crystal & space group & system & method & result & lab value \\
\hline
Ag2NiSiTe4 & I-42m & - & BLYP & density of states within about 0.2 eV of the Fermi energy 0.654 states/eV per atom & - \\
MgSiN2 & Cm & - & DFT-r2SCAN & Debye temperature derived from elastic moduli 873.5 K & MgSiN2 (Pna21): Debye temperature 900 K (polycrystal, from elastic constants) \\
D019 trititanium aluminide & - & under biaxial strain of +1% in the (11$\bar{2}$0) plane, other dimensions fixed & DFT (LDA) & computed electronic band gap 0.00 eV & unstrained Ti3Al (P63/mmc): band gap 0 eV (metallic, no gap) \\
Sn$_2$Pd$_3$Ag$_3$ & #160 & - & DFT-PBEsol & formation energy from the elements -0.31 eV per atom & - \\